Calculated properties

At the DD-r2SCANH level, Cl5Cs2ISi in I4mm, tetragonal shows a calculated smallest direct gap of 4.797 eV.
At the HSE06 hybrid DFT level, AgCsKSb in Ama2, orthorhombic shows a volume of 39.5 Å³/atom.
At the PET-OMAD-S (machine-learned potential) level, InB4PSb3As in P1 shows a volume of 17.8 Å³/atom.
According to r2SCAN meta-GGA, CrVO4-type indium vanadate has a volume of 13.6 Å³/atom. Experimentally, InVO4 (Cmcm) has a volume of 13.53 Å³/atom (diffraction).
At the DFT (PBEsol) level, GeY2 in R-3m, rhombohedral shows a lowest optical phonon at the zone centre (negative if imaginary) of 133.6 cm⁻¹.
According to PET-MAD-S 1.6 (machine-learned potential), In5GaSb6 in C222 has a shear modulus (Hill average) of 21.91 GPa, a Young's modulus (Hill average) of 56.31 GPa, a Poisson's ratio (Hill average) of 0.285, a Vickers hardness (empirical estimate) of 3.308 GPa, a longitudinal speed of sound in a polycrystal of 3.605 km/s and a transverse speed of sound in a polycrystal of 1.976 km/s.
At the HSE06 hybrid DFT level, AuBa2Ca in P4/mmm, tetragonal shows a lowest optical phonon at the zone centre (negative if imaginary) of 44.95 cm⁻¹.
At the DFT (PBEsol) level, BeS4Zn3 in P-43m, cubic shows a bulk modulus of 84 GPa.
At the MACE-MPA-0 (machine-learned potential) level, Al4CoFe2Mn5 in I4mm, tetragonal shows a bulk modulus of 133 GPa.
At the r2SCAN+D3(BJ) level, IGZO (InGaZnO4) in R3m, rhombohedral shows a mean electronic relative permittivity of 4.080 and a long-wavelength refractive index (mean over directions) of 2.020. In the lab, InGaZnO4 (phase not stated) shows an electronic permittivity of 3.6.
At the r2SCAN meta-GGA level, HfNb4 in R-3m, rhombohedral shows a volume of 18.7 Å³/atom.
According to HSE06 hybrid DFT, PtSbTe in Pmn2_1, orthorhombic (remark: without LO-TO splitting) has a top optical phonon of 190 cm-1.
According to DFT (PBEsol), Ca2FP in Pmmn, orthorhombic (under biaxial strain of +1% in the (001) plane) has a lowest optical phonon at the zone centre (negative if imaginary) of 92.75 cm⁻¹.
According to PET-OMat-S (machine-learned potential), Al4GaN5 in Immm, orthorhombic (at 6 gigapascals) has a mean lattice thermal conductivity at 300 K of 26.38 W/(m K) and a mean lattice thermal conductivity at 300 K with a single isotope of each element of 26.53 W/(m K).
At the DFT (PBEsol) level, Ti3N2O3 in Cmcm shows an energy of formation of -2.45 eV/atom.
According to AM05, Al4C2SSe in I-4 has a calculated smallest direct gap of 1.367 eV.
According to DFT (PBEsol), NbTi4Mo in P3m1 (remark: without LO-TO splitting) has a top optical phonon of 260 cm-1.
At the HSE03 level, CHf2N3Ti2 in P-3m1, trigonal shows a calculated band gap of 0.00 eV.
At the DFT (PBEsol) level, MgO4Sn3 in Cmcm, orthorhombic (remark: without LO-TO splitting) shows a top optical phonon of 617 cm-1.
According to r2SCAN meta-GGA, NaFeS3 in R-3 (+1% biaxial strain in the (0001) plane) has a volume of 19.3 Å³/atom.
At the OFR2 level, Al4AsP3 in P-4m2, tetragonal (uniaxial [100] strain of +1.6%) shows an energy relative to the unstrained cell of 1.867 meV/atom and a uniaxial stress, positive in tension of 1.966 GPa.
At the r2SCAN meta-GGA level, Ba2CuIn in Fm-3m, cubic shows an energy of formation of -0.14 eV/atom.
At the DD-RSH-CAM level, NaYAs2O7 in C2 shows a calculated smallest direct gap of 8.407 eV.
According to DFT (PBEsol), Si5Sn in Imm2, orthorhombic has a transverse speed of sound in a polycrystal of 3.997 km/s and an elastic Debye temperature of 470.3 K.